Experiment gives SiC (3-layer polytype, F-43m) a highest zone-centre phonon of 795 cm⁻¹ (Raman). We ran DFT (r2SCAN) on SiC (space group I212121) (remark: without LO-TO splitting) and found that its maximum zone-center phonon frequency (no LO-TO splitting) is 834 cm^-1.
When tetragonal TaNbN (space group P4/nmm) is calculated with hybrid DFT (HSE06) (remark: without LO-TO splitting), the maximum zone-center phonon frequency (no LO-TO splitting) is 591 cm^-1.
When rhombohedral Al4NP2As (space group R3m) is calculated with DFT (PBEsol) (remark: without LO-TO splitting), the maximum zone-center phonon frequency (no LO-TO splitting) is 676 cm^-1.
When Ag2ZnSiTe4 (space group I-4) is calculated with PET-OMat-S (machine-learned potential) (remark: without LO-TO splitting), the maximum zone-center phonon frequency (no LO-TO splitting) is 321 cm^-1.